First-principles data

| Compound | Space group | Case | Functional | Remark | ΔEf [eV per atom] | experiment |
|---|---|---|---|---|---|---|
| NbNi3 | P63/mmc | - | MS-PBEl | doubtful: it includes the strain energy of another functional's geometry | -0.3 | NbNi3 (Pmmn): formation enthalpy = -130 kJ/mol (give or take 0.049, by calorimetry) |
| monoclinic Cd3Hg3SeTe5 | Cm, no. 8 | - | DFT-PBEsol | - | -0.3 | - |
| Mo3WOs2Te8 | P1 | - | mBEEF | doubtful: it includes the strain energy of another functional's geometry | -0.2 | - |
| monoclinic Zn6TeSe5 | C2, no. 5 | - | DFT-PBEsol | - | -0.5 | - |
| tetragonal Sc2ZrGa2 | P4/mbm, no. 127 | - | DFT-HSE06 | doubtful: it includes the strain energy of another functional's geometry | -0.5 | - |
| tetragonal AgCu2Zn3 | P4/mmm, no. 123 | - | DFT-r2SCAN | - | -0.1 | - |
| orthorhombic FeOs3In12 | Amm2, no. 38 | - | rSCAN | doubtful: it includes the strain energy of another functional's geometry | 0.0 | - |
| Ba3Mg4Zn2Sb6 | P31m | - | DFT-PBEsol | - | -0.7 | - |
| rhombohedral Ti2W5 | R-3m, no. 166 | - | DFT-r2SCAN | - | -0.1 | - |
| tetragonal BeCu2I4 | I-42m, no. 121 | - | SevenNet-0 (machine-learned potential) | - | -0.5 | - |
| orthorhombic Sc2SbS | Pnma, no. 62 | - | SCAN+rVV10 | doubtful: it includes the strain energy of another functional's geometry | -1.6 | - |
| Ba2Sr2Ga12Al3In | I4mm | - | DFT-r2SCAN | - | -0.4 | - |
| Fe5Rh3 | Im-3m | - | PET-OMat-S (machine-learned potential) | - | 0.0 | - |
| tetragonal CaCu4Zn2 | I4/mmm, no. 139 | - | N12 | - | -0.1 | - |
| monoclinic TaNiAl6 | C2, no. 5 | - | SevenNet-l3i5 (machine-learned potential) | doubtful: it relaxed to a cell whose proportions differ from the given one's by over 8% | -0.3 | - |
| Sn2AgAu3In2Bi2 | P3m1 | - | PET-MAD-S 1.6 (machine-learned potential) | - | 0.0 | - |
| orthorhombic Nb3V2W3 | Cmmm, no. 65 | - | DFT-HSE06 | - | 0.0 | - |
| tetragonal Sc3BC3 | P4/mmm, no. 123 | - | PET-OMat-S (machine-learned potential) | - | -0.6 | - |
| orthorhombic Sc6Ru4Ir | Imm2, no. 44 | - | DFT-r2SCAN | - | -0.6 | - |
| Nb8V | I4/mmm | - | DFT-HSE06 | - | 0.0 | - |
| trigonal InGeTe3 | P-31m, no. 162 | nanosheet, 1 layer | r²SCAN+D3(BJ) | - | -0.2 | - |
| cubic Ba2NiSbO6 | Fm-3m, no. 225 | - | DFT (LDA) | - | -2.2 | - |
| hexagonal CdYCu | P-62m, no. 189 | - | PET-MAD-S 1.6 (machine-learned potential) | - | -0.3 | - |
| monoclinic Cs2Tl3IBr4 | Cm, no. 8 | - | DFT-HSE06 | - | -1.3 | - |